Task: estimate the HSEsol result for orthorhombic Rb3K2I5 (Immm, orthorhombic).
Answer: computed band gap 4.05 eV

Q: What does TPSS give for monoclinic KSbO2 (C2/c, monoclinic)?
A: The computed band gap is 2.15 eV.

Task: estimate the DFT-LDA result for tetragonal YNiGa2Al4 (P4/mmm, tetragonal).
Answer: computed band gap 0.00 eV

Q: What does hybrid DFT (HSE06) give for orthorhombic BaCa3Te4 (Cmmm, orthorhombic)?
A: The computed band gap is 2.26 eV.

Q: What does mBEEF give for rhombohedral La2TeH4 (R-3m, rhombohedral)?
A: The computed band gap is 2.39 eV.

Task: estimate the r²SCAN+SOC result for purple plague (AuAl2) (+1.2% biaxial strain in the (001) plane).
Answer: computed band gap 0.00 eV
Measurements on unstrained AuAl2 (Fm-3m) find a band gap of 0 eV (a metal, no gap).

Q: What does MS0 give for monoclinic NaLiZrSe3 (C2/m, monoclinic)?
A: The computed band gap is 1.52 eV.

Task: estimate the r²SCAN+rVV10 result for trigonal GaAl7P8 (P3m1, trigonal).
Answer: computed band gap 2.02 eV

Task: estimate the hybrid DFT (HSE06) result for monoclinic Ti4PAsBiSb (P2/m, monoclinic).
Answer: computed band gap 0.00 eV

Q: What does r²SCAN+rVV10 give for Sn3S4Se2 (C2/m)?
A: The computed band gap is 1.18 eV.

Q: What does HISS give for orthorhombic Na2AgBi (Cmcm, orthorhombic)?
A: The computed band gap is 1.00 eV.

Q: What does hybrid DFT (HSE06) give for triclinic In4AlGaP4Sb2 (P1, triclinic)?
A: The computed band gap is 0.82 eV.

Task: estimate the hybrid DFT (HSE06) result for Ga2Te5 (I4/m) (+2.4% uniaxial strain along [001], other dimensions held).
Answer: computed band gap 1.64 eV
As measured, Ga2Te5 (I4/m) has a smallest direct gap of 1.36 eV (film, optical absorption corrected for scattering).

Q: What does HSEsol give for triclinic LiCuGa2Se3S (P1, triclinic)?
A: The computed band gap is 2.35 eV.

Q: What does DFT-LDA give for cubic KNaSe (F-43m, cubic)?
A: The computed band gap is 2.06 eV.

Q: What does DFT (r2SCAN) give for orthorhombic Al2O3 (alumina) (Pnma, orthorhombic)?
A: The computed band gap is 4.22 eV.
Measurements on Al2O3 (α, R-3c) find a band gap of 8.8 eV (direct).

Q: What does r²SCANh give for cinnabar cadmium telluride?
A: The computed band gap is 1.19 eV.
In the lab, CdTe (sphalerite, F-43m) shows a band gap of 1.5 eV (at Γ).

Task: estimate the hybrid DFT (HSE06) result for chalcopyrite MgSiN2 (I-42d) (+4.5% uniaxial strain along [110]).
Answer: computed band gap 4.88 eV
In the lab, unstrained MgSiN2 (wurtzite-type superstructure, orthorhombic, Pna21) shows a band gap of 5.6 eV (powder, X-ray absorption and emission spectroscopy).

Q: What does hybrid DFT (HSE06) give for B11 AgTi (P4/nmm, tetragonal)?
A: The computed band gap is 0.00 eV.

Task: estimate the hybrid DFT (HSE06) result for BaCa4Te5 (C2/m).
Answer: computed band gap 2.15 eV

Q: What does hybrid DFT (HSE06) give for rhombohedral SrCaZrPbO6 (R3, rhombohedral) (+1.6% uniaxial strain along [1-100])?
A: The computed band gap is 3.83 eV.

Task: estimate the HSE12s result for orthorhombic LaReSi2 (Cmcm, orthorhombic).
Answer: computed band gap 0.00 eV

Q: What does GW (G0W0 from LDA) give for trigonal Ca3STe2 (P-3m1, trigonal) (on the lattice of Sr3STe2)?
A: The computed band gap is 2.92 eV.

Q: What does vdW-DF give for Mo3Al2GaSb3 (Fmm2)?
A: The computed band gap is 0.00 eV.